{"compound": "GeSi3", "space_group": "P2/m", "method": "DFT-PBEsol", "unit-cell parameter a [Å]": 6.393, "lattice parameter b [Å]": 3.878, "lattice parameter c [Å]": 6.693, "density [g/cm^3]": 3.140, "average nearest-neighbor distance [Å]": 2.361, "lattice angle β of the conventional cell [degrees]": 90.01}
{"compound": "AuNiPdSn", "space_group": "P3m1", "system": "-2% biaxial strain in the (11-20) plane", "method": "DFT-PBEsol", "unit-cell parameter a [Å]": 3.963, "lattice parameter c [Å]": 5.029, "density [g/cm^3]": 11.39, "average nearest-neighbor distance [Å]": 2.493, "min. Au–1NN distance [Å]": 2.486, "largest Au–ligand distance in the first coordination shell [Å]": 2.834}
{"compound": "CaCu5-type SrCu5", "method": "DFT-PBEsol", "unit-cell parameter a [Å]": 5.182, "lattice parameter c [Å]": 3.952, "density [g/cm^3]": 7.324, "average nearest-neighbor distance [Å]": 2.564, "min. Sr–1NN distance [Å]": 2.992, "largest Sr–ligand distance in the first coordination shell [Å]": 3.258, "experiment": "a = 5.261, c = 4.058 Å (diffraction)"}
{"compound": "Mn2IrPd", "space_group": "C2/m", "method": "DFT-PBEsol", "unit-cell parameter a [Å]": 8.590, "lattice parameter b [Å]": 2.767, "lattice parameter c [Å]": 4.610, "density [g/cm^3]": 12.62, "average nearest-neighbor distance [Å]": 2.604, "lattice angle β of the conventional cell [degrees]": 101.2}
{"compound": "Ga6PNAs3Sb", "space_group": "Cm", "system": "+0.5% biaxial strain in the (010) plane", "method": "DFT-PBE", "unit-cell parameter a [Å]": 17.21, "lattice parameter b [Å]": 3.943, "lattice parameter c [Å]": 7.978, "density [g/cm^3]": 5.105, "average nearest-neighbor distance [Å]": 2.331, "min. As–1NN distance [Å]": 2.424}
{"compound": "WNbS3Te", "space_group": "P-6m2", "system": "-1.6% uniaxial strain along [11-20]", "method": "PBE+D3(BJ)", "unit-cell parameter a [Å]": 3.247, "lattice parameter c [Å]": 25.42, "density [g/cm^3]": 7.239, "average nearest-neighbor distance [Å]": 2.521, "min. Nb–1NN distance [Å]": 2.446, "largest Nb–ligand distance in the first coordination shell [Å]": 2.808}
{"compound": "FeCoNi", "space_group": "Imm2", "system": "-1% uniaxial strain along [010]", "method": "DFT-PBEsol", "unit-cell parameter a [Å]": 2.456, "lattice parameter b [Å]": 3.480, "lattice parameter c [Å]": 7.483, "density [g/cm^3]": 9.009, "average nearest-neighbor distance [Å]": 2.456, "min. Fe–1NN distance [Å]": 2.456}
{"compound": "In2Ga3AlP6", "space_group": "Cm", "method": "DFT-PBEsol", "unit-cell parameter a [Å]": 14.67, "lattice parameter b [Å]": 3.934, "lattice parameter c [Å]": 9.425, "density [g/cm^3]": 4.134, "average nearest-neighbor distance [Å]": 2.386, "lattice angle β of the conventional cell [degrees]": 105.8}